Simulation summary

## Y₂O₂Se (yttrium oxyselenide) (P3̄m1, trigonal), (0001) in-plane biaxial strain of +3.6%
HSE06+BSE results
RI at 589 nm (incl. excitons): 2.342

## ZnGa2Se2S2 (C2)
DFT (LDA) results
harmonic mean of the directional hole effective masses: 0.311 mₑ
highest Γ-point phonon frequency of the simulation cell: 357.2 cm^-1
mixing energy relative to ZnGa₂Se₄ and ZnGa₂S₄ in the I4̄2m structure: 3.380 meV/atom

## CsKLi2Te2 (P-3m1)
DFT-r2SCAN results
electron effective mass m*: 0.29 mₑ

## VPt (P4/mmm, tetragonal), (001) in-plane biaxial strain of -1%
DFT-r2SCAN results
out-of-plane strain normal to (001): 0.695 %

## ScInGaN₃ (P3m1, trigonal), under an applied pressure of 3 GPa
SCAN0 results
theoretical minimum direct band gap: 3.978 eV

## Cu2ZnSnS4 (I-4), +3% uniaxial strain along [001]
DFT-HSE06 results
theoretical bandgap: 1.41 eV

## FePt₂Zn (P4/mmm, tetragonal)
SOGGA results
near-Fermi-level density of states (DOS, window half-width ≈ 0.2 eV): 0.466 states/eV per atom
mean magnitude of the group velocity on the Fermi surface: 5.816 10⁵ m/s
spin polarization near EF: -36.39 %
highest spin magnetic moment among all atomic sites: 2.947 μ_B

## Ta₅V (P4/mmm, tetragonal), uniaxial [110] strain of -3%
r²SCAN+D3(BJ)-ATM results
cell volume per atom: 17.0 A^3/atom

## cubic double perovskite strontium aluminum tantalate
r²SCAN+D3(BJ) results
static εr: 22.3
observed: static permittivity 12

## Sn3SiGe4 (Amm2)
DFT-r2SCAN results
remark: without LO-TO splitting
highest phonon wavenumber at q = 0 (without LO–TO splitting): 342 cm^-1

## YWN₃ (R3c, rhombohedral)
DFT-PBEsol results
remark: without LO-TO splitting
highest phonon wavenumber at q = 0 (without LO–TO splitting): 973 cm^-1

## Ruddlesden-Popper Ba2ZrO4 (I4/mmm)
rigid-ion Morse (force field) results
cell volume per atom: 17.0 A^3/atom
observed: volume 17.16 Å³/atom (diffraction)

## Au (gold), uniaxial [001] strain of -3%
DFT-HSE06 results
near-Fermi-level density of states (DOS, window half-width ≈ 0.2 eV): 0.234 states/eV per atom
mean magnitude of the group velocity on the Fermi surface: 16.38 10⁵ m/s
elastic strain energy: 2.126 meV/atom
σ (uniaxial, tension positive): -1.204 GPa

## CsRb2InBrCl3 (Pm)
DFT-PBEsol results
⟨ε∞⟩: 2.967
long-wavelength index of refraction (isotropic average): 1.722

## AgGeSeS₂ (C2/m, monoclinic)
HSE06+D3(BJ) results
near-Fermi-level density of states (DOS, window half-width ≈ 0.4 eV): 0.330 states/eV per atom

## Nb₂IrPt₅ (I4/mmm, tetragonal), -3% axial strain along [100] at fixed cross-section
DFT-HSE06 results
lowest Γ-point phonon frequency excluding acoustic modes (imaginary reported as negative): 63.57 cm^-1